{"compound": "Sr5CaN2Bi2", "space_group": "I4/mmm", "method": "PBE0", "remark": "doubtful: it includes the strain energy of another functional's geometry", "energy of mixing ΔE_mix (reference states: Ca₃NBi and Sr₃NBi, both in space group Pm3̄m) [meV atom⁻¹]": 7.929}
{"compound": "α-germanium telluride", "space_group": "R3m, #160", "method": "PET-OMAD-S (machine-learned potential)", "atomic volume [Å³ per atom]": 26.1, "experiment": "GeTe (Fm-3m): volume = 26.81 Å³/atom (diffraction)"}
{"compound": "Mg₃Sb₂ (magnesium antimonide)", "space_group": "P3̄m1, #164", "method": "GGA-PBEsol", "lowest zone-center optical phonon frequency (negative if imaginary) [1/cm]": 75.15, "average lattice thermal conductivity at 300 K [W/m·K]": 1.701, "lattice thermal conductivity perpendicular to the c axis at 300 K [W/m·K]": 1.669, "c-axis phonon thermal conductivity κph at T = 300 K [W/m·K]": 1.765, "directionally averaged lattice thermal conductivity at 300 K without isotope scattering [W/m·K]": 1.709, "experiment": "thermal conductivity = 1.4 W/(m K) (300 K, lattice part, p-type, approximate), thermal conductivity = 1.55 W/(m K) (single crystal, in the basal plane, steady state below 300 K), thermal conductivity = 2.08 W/(m K) (295 K)"}
{"compound": "Ga₃P₂Sb", "space_group": "I4̄m2, #119", "system": "at the lattice parameters of Ga₃P₂As", "method": "GGA-PBEsol", "average distance from each atom to its closest neighbor [Å]": 2.357, "average nearest-neighbor distance at the 4-coordinate Sb site [Å]": 2.517}
{"compound": "β′-AgMg", "system": "+2.4% biaxial strain in (110), no Poisson relaxation", "method": "GGA-PBE", "electronic density of states near the Fermi level (within about 0.2 eV) [states/eV per atom]": 0.295, "average vF [10⁵ m/s]": 12.56, "Drude ħω_p (rms average over x, y and z) [eV]": 8.295, "orientationally averaged ρλ figure of merit [10⁻¹⁶ Ω m²]": 9.481, "direction-averaged in-plane stress σip (positive for tension) [GPa]": 3.218}
{"compound": "BHf₃Pb", "space_group": "Pm3̄m, #221", "method": "DFT-LDA", "electronic density of states near the Fermi level (within about 0.2 eV) [states/eV per atom]": 0.532}
{"compound": "hexagonal tungsten carbide", "space_group": "P6̄m2, #187", "method": "r2SCAN meta-GGA", "room-temperature resistivity [micro-ohm cm]": 12.8, "experiment": "resistivity = 19.2 μΩ cm (printed as conductivity)"}
{"compound": "Li2CaSiO4", "space_group": "I-42m", "method": "GGA-PBE", "ΔEf [eV/atom]": -2.71}